Simulation summary

compound, symmetry, system, method, remark, result, experimental value
tetragonal PbSnCdBeP4, I-4, -, DFT (LDA), doubtful: the gap is so narrow that the bands may be crossed or inverted, computed smallest valence-to-conduction band gap at the same k-point 0.130 eV, -
tetragonal In2MgGeN4, I-42m, -, PET-OMat-S (machine-learned potential), without LO-TO splitting, maximum zone-center phonon frequency (no LO-TO splitting) 648 cm-1, -
orthorhombic MgAs2, Cmce, -, SevenNet-l3i5 (machine-learned potential), -, incompressibility 51 GPa, -
tetragonal MoZr2Ge2, P4/mbm, on the lattice of Ti2MoGe2, hybrid DFT (HSE06), -, incompressibility 288 GPa, -
rhombohedral Tl2BaSe2O8, R-3m, -, HISS+SOC, -, computed energy band gap 5.91 eV, -
cubic NbKO3, Pm-3m, +0.5% uniaxial strain along [001], DFT-PBEsol, -, computed energy band gap 1.50 eV, -
CdI2-type HfSe2, -, -, r2SCAN+D3(BJ), -, computed smallest valence-to-conduction band gap at the same k-point 1.788 eV, "smallest direct gap 2.02 eV (1T, reflectivity)"
monoclinic AgBa2B2O6, C2/m, -, DFT (r2SCAN), -, density of states N(E) averaged over approximately EF ± 0.4 eV 0.114 states/eV per atom, -
trigonal BiMnCsCl6, P312, -, TASK, doubtful, reciprocal of the direction-averaged inverse hole effective mass 5.927 m_e, -
triclinic C12H10Cl2HgN2O4, P-1, at 2 GPa, rVV10, -, computed energy band gap 1.79 eV, -
rhombohedral ordered In0.25Ga0.75Ni, R-3m, -, DFT (LDA), -, density of states N(E) averaged over approximately EF ± 0.2 eV 0.451 states/eV per atom, -
cubic Ir2FeIn, Pm-3m, -, r2SCAN-L, doubtful: it includes the strain energy of another functional's geometry, energy relative to the ordered Fm-3m structure -29.69 meV/atom, -
orthorhombic HgAg2Pd4, Immm, -, hybrid DFT (HSE06), -, volume per atom 16.4 A^3/atom, -
beta-WB, Cmcm, +1.6% uniaxial strain along [010], LAK, -, density of states N(E) averaged over approximately EF ± 0.2 eV 0.375 states/eV per atom; average band velocity magnitude at EF 6.982 10⁵ m/s, -
cubic TaTiBa2O6, Fm-3m, at 3 GPa, PET-OMAD-S (machine-learned potential), -, volume per atom 12.9 A^3/atom, -
tetragonal Pb4CdSe5, I4/mmm, -, hybrid DFT (HSE06), -, computed energy band gap 0.83 eV, -
NbCo2Si, Fm-3m, -, HSE03, -, net magnetic moment μ 0.75 μB/atom, -
rhombohedral B5AlN4P2, R3, +0.5% biaxial strain in the (0001) plane, AM05, -, electron effective mass 0.75 m_e, -
orthorhombic PbCu2S2Te, Imm2, at 1.5 GPa, DFT-PBEsol, -, volume per atom 22.3 A^3/atom, -
rhombohedral Zn3AuCd2, R-3m, -, PET-OMat-S (machine-learned potential), -, E_form -0.10 eV/atom, -
orthorhombic SnCu2Te3, Cmc2_1, "+2% biaxial strain in the (001) plane, other dimensions held", DFT-PBEsol, -, density of states N(E) averaged over approximately EF ± 0.4 eV 0.375 states/eV per atom; energy relative to the unstrained structure 7.660 meV/atom; average of the two in-plane principal stresses (tension taken as positive) 2.219 GPa, -
orthorhombic Yb4SiSe3, Cmmm, -, hybrid DFT (HSE06), -, density of states N(E) averaged over approximately EF ± 0.4 eV 0.727 states/eV per atom, -
orthorhombic SnMnAgSe4, Imma, -, DFT-PBEsol, -, volume per atom 22.9 A^3/atom, -
tetragonal Co2Nb5, I4/mmm, -, DFT-PBEsol, -, lowest Γ-point phonon frequency excluding acoustic modes (imaginary reported as negative) 53.31 cm-1, -
monoclinic In5BN5As, Cm, -, DFT-PBEsol, -, density of states N(E) averaged over approximately EF ± 0.4 eV 0.089 states/eV per atom, -
orthorhombic ScSbSTe2, Imm2, -, SevenNet-l3i5 (machine-learned potential), -, volume per atom 31.1 A^3/atom, -
HfSnPtSe6, P3m1, -, r2SCAN+D3(BJ), -, reciprocal of the direction-averaged inverse hole effective mass 0.944 m_e, -
trigonal In2CuAg2Co, P3m1, -, optB86b-vdW, -, net magnetic moment μ 0.17 μB/atom, -
monoclinic Cu2Ag2Pt3, C2/m, -, EAM (force field), -, incompressibility 192 GPa, -
cubic RuScCs2O6, Fm-3m, -, DFT-PBEsol, -, incompressibility 133 GPa, -
monoclinic WHfO4, C2/m, -, DFT (r2SCAN), -, density ρ 8.820 g/cm3; mean distance to the closest neighbouring atom 1.971 angstrom; a 12.82 angstrom; unit-cell edge length b 4.017 angstrom; lattice parameter c 6.608 angstrom; β angle of the conventional unit cell 109.4 degrees, -
trigonal Al5InP2As4, P3m1, -0.5% biaxial strain in the (0001) plane, hybrid DFT (HSE06), -, strain component in the direction normal to (0001) 0.249 %, -